Computed values

Formula	Space group	Case	experiment	Functional	Remark	Calculated Eg (direct) [eV]
LaCuOSe	P4/nmm, #129	(100) surface, 6.1 Å film	bulk LaCuOSe (tetragonal, P4/nmm): band gap 2.82 eV (direct)	DFT (PBE)	-	1.016
LiI	-	(001) film, about 15 Å thick, with Ag for the outermost Li	-	HSE06@PBE	-	3.535
CdCl₂	R3̄m, #166	-	band gap 6.4 eV (single crystal, near-normal-incidence reflectance)	r²SCAN+D4	-	4.364
InGaS₃	R3c, #161	(112̄0) surface, 12.9 Å film	bulk InGaS3 (P61): band gap 2.73 eV (imaging spectroscopic ellipsometry)	HSE06 hybrid DFT	-	2.477
CuPt-type In₀.₅Ga₀.₅P	-	-	band gap 1.8 eV (spontaneously ordered sample, approximate value)	PBE0@PBE	-	1.849
GeSiO4	P21	(001) surface, 7.1 Å film	-	PBE0@PBE	-	5.375
BiP	R3m, #160	(112̄0) surface, 12.2 Å film	-	HSE06 hybrid DFT	doubtful	0.914
Pb₄SnSe₅	I4/mmm, #139	-	-	HSE06 hybrid DFT	doubtful: the k-points may have missed a band edge, or a crossing of bands	0.366
NbSe₂Br₂	P1̄, #2	-	-	HSE06 hybrid DFT	-	1.790
ScHO₂	Cmc2₁, #36	-	-	HSEsol	-	6.222
ordered Ge₀.₂₅Si₀.₇₅	Cmcm, #63	-	-	DFT (PBEsol)	-	0.491
zinc-blende GaP	F-43m	(110) surface, 7.7 Å film	bulk GaP (F-43m): smallest direct gap 2.78 eV (E0 end point of the alloy series)	HSE06@PBE	-	2.519